Calculated properties

CaLiPb in I4/mmm by DFT (r2SCAN) => E_form -0.49 eV/atom
Pb3Sn3Si2 in P3m1 by MACE-MPA-0 (machine-learned potential) => bulk modulus K 32 GPa
MnP-type platinum monogermanide in Pnma, (001) plane strained biaxially by +3% by DFT (PBEsol) => cell volume per atom 16.6 A^3/atom [experiment: unstrained PtGe (Pnma): volume = 16.08 Å³/atom (diffraction)]
PbMg2O4 in Fd-3m by SevenNet-0 (machine-learned potential) (remark: without LO-TO splitting) => highest optical phonon frequency at Γ 581 cm^-1
Ga4InAsSb4 in R3m by r²SCAN+D3(BJ) (remark: doubtful: it includes the strain energy of another functional's geometry) => E_form -0.21 eV/atom
Hf4Au4InGa3 in P-43m, at 4 GPa by DD-r²SCANH => calculated smallest direct gap 0.861 eV
ordered GeS0.5Te1.5 in Cm, using the Si2STe3 cell parameters by r²SCAN+D3(BJ) (remark: without LO-TO splitting) => highest optical phonon frequency at Γ 393 cm^-1
ZnK2MgF6 in Fm-3m by optB86b-vdW (remark: doubtful) => hole effective mass (harmonic mean over directions) 4.679 m_e